DFT results

monoclinic AlAs$_4$In$_4$P (space group Cm, No. 8) by r2SCAN => atomic volume 26.6 A^3/atom
rhombohedral ordered Si$_{0.5}$Ge$_{0.25}$Sn$_{0.25}$ (space group R3m, No. 160) by PET-OMat-S (machine-learned potential) => atomic volume 24.9 A^3/atom
orthorhombic MoTa (space group Cmmm, No. 65), (100) plane strained biaxially by +0.75% by PBE => atomic volume 17.0 A^3/atom
FeCoPd (space group P3m1) by EAM (force field) => atomic volume 12.7 A^3/atom
monoclinic Co$_5$Pd$_3$ (space group C2/m, No. 12) by MEAM (force field) => atomic volume 12.7 A^3/atom
tetragonal InPb$_4$PdY$_2$ (space group P4/mmm, No. 123) by PET-OMAD-S (machine-learned potential) => atomic volume 24.7 A^3/atom
InGa2AlO6 (space group R3), R3 order with 100% unlike pairs by PBEsol => atomic volume 10.2 A^3/atom
rhombohedral BiSb$_3$SeTe$_5$ (space group R3m, No. 160) by PET-MAD-S 1.6+D3(BJ) (machine-learned potential) => atomic volume 32.2 A^3/atom
monoclinic S$_6$Se$_2$SnW$_3$ (space group Pm, No. 6) by PBE+D3(BJ) => atomic volume 19.4 A^3/atom
trigonal CsNaNbSe$_2$ (space group P3m1, No. 156) by PBE => atomic volume 29.9 A^3/atom
monoclinic LaO$_3$Y (space group C2/m, No. 12), (001) plane strained biaxially by -1% by PBEsol => atomic volume 14.5 A^3/atom
tetragonal Co$_2$Fe$_3$Pd (space group P4/mmm, No. 123) by PBEsol => atomic volume 11.7 A^3/atom
orthorhombic InP (space group Immm, No. 71) by PBE => atomic volume 21.3 A^3/atom [observed: InP (F-43m): volume 25.03 Å³/atom (diffraction)]
monoclinic Cl$_4$Hf (space group P2/c, No. 13) by PET-MAD-S 1.6+D3(BJ) (machine-learned potential) => atomic volume 27.2 A^3/atom [observed: volume 27.35 Å³/atom (diffraction)]
In2SbP (space group P4mm) by PBE+D3(BJ) => atomic volume 24.7 A^3/atom
monoclinic O$_3$W (space group P2$_1$/c, No. 14), (001) plane strained biaxially by -1% by PBEsol => atomic volume 13.5 A^3/atom [observed: unstrained O3W (P21/c): volume 13.24 Å³/atom (diffraction)]
Rb3K3Ag2O2 (space group P-4m2) by PBE => atomic volume 34.0 A^3/atom
cubic perovskite AlO$_3$Y (space group Pm$\bar{3}$m, No. 221) by WC => atomic volume 10.0 A^3/atom [observed: AlO3Y (P63/mmc): volume 12.34 Å³/atom (diffraction)]
MgZn3O4 (space group Cm), -1.2% biaxial strain in the (100) plane by rigid-ion Morse (force field) => atomic volume 11.6 A^3/atom
rhombohedral AlCdInO$_4$ (space group R3m, No. 160), uniaxial strain ε = -1% along [0001] by MACE-MPA-0 (machine-learned potential) => atomic volume 12.7 A^3/atom
hexagonal FHfInN$_2$ (space group P$\bar{6}$m2, No. 187) by PET-MAD-S 1.6 (machine-learned potential) => atomic volume 13.9 A^3/atom
monoclinic Cl$_6$CsLi$_4$Rb (space group C2/m, No. 12), (001) plane strained biaxially by -0.5% by PBE => atomic volume 24.3 A^3/atom
tetragonal BaO$_6$SrZr$_2$ (space group P4/mmm, No. 123), (001) plane strained biaxially by -1.5% by rigid-ion Morse (force field) => atomic volume 14.2 A^3/atom
rhombohedral FeNiO$_6$Ti$_2$ (space group R3, No. 146) by SevenNet-0 (machine-learned potential) => atomic volume 10.6 A^3/atom